{"formula": "Al2O3", "sg": "R-3", "xc": "PBE+D3(BJ)", "calculated lowest direct band-gap energy E_dir [eV]": 5.984, "expt.": "Al2O3 (corundum, R-3c): band gap = 9.1 eV (300 K, normal-incidence specular reflectance)"}
{"formula": "Mg2CdZn3O6", "sg": "Pmmm", "case": "+0.8% biaxial strain in the (001) plane", "xc": "PBE0@PBE", "calculated lowest direct band-gap energy E_dir [eV]": 3.701}
{"formula": "tetragonal ordered Ga0.5In0.5N", "sg": "P-4m2", "case": "at 1.5 GPa", "xc": "DFT-PBEsol", "calculated lowest direct band-gap energy E_dir [eV]": 0.330, "expt.": "Ga0.5In0.5N (alloy, wurtzite, P63mc): band gap = 1.75 eV (film, 295 K, optical absorption)"}
{"formula": "bixbyite lanthanum oxide", "xc": "DFT-r2SCAN", "calculated lowest direct band-gap energy E_dir [eV]": 4.091, "expt.": "La2O3 (C-form, Ia-3): optical gap = 5.6 eV (film, onset of strong absorption, UV absorption edge)"}
{"formula": "trigonal In4AlBN6", "sg": "P3m1", "xc": "DFT-PBEsol", "remark": "doubtful: the gap is so narrow that the bands may be crossed or inverted", "calculated lowest direct band-gap energy E_dir [eV]": 0.128}
{"formula": "Pb2ScNbO6", "sg": "Amm2", "xc": "DFT-PBEsol", "calculated lowest direct band-gap energy E_dir [eV]": 2.679, "expt.": "Pb2ScNbO6 (alloy, Pm-3m): band gap = 3.2 eV (optical absorption edge)"}
{"formula": "monoclinic GeSiN2O", "sg": "Cm", "case": "-3% uniaxial strain along [010]", "xc": "optB88-vdW", "calculated lowest direct band-gap energy E_dir [eV]": 3.401}
{"formula": "SnSi4Ge5", "sg": "I-4", "case": "-1% uniaxial strain along [001]", "xc": "GFN1-xTB (tight binding)", "calculated lowest direct band-gap energy E_dir [eV]": 0.955}
{"formula": "monoclinic MgVAsO6", "sg": "Cm", "xc": "DFT-r2SCAN", "calculated lowest direct band-gap energy E_dir [eV]": 2.544}
{"formula": "tetragonal InGa2P3", "sg": "I-4m2", "case": "-1.2% uniaxial strain along [100]", "xc": "HSE06@PBE", "calculated lowest direct band-gap energy E_dir [eV]": 1.929}
{"formula": "monoclinic C2SiN4", "sg": "Cc", "case": "+1.5% shear strain between [010] and [001]", "xc": "HSE06@PBE", "calculated lowest direct band-gap energy E_dir [eV]": 3.140}
{"formula": "molybdenum diselenide (MoSe2)", "case": "ultrathin sheet", "xc": "DFT-HSE06", "calculated lowest direct band-gap energy E_dir [eV]": 2.059}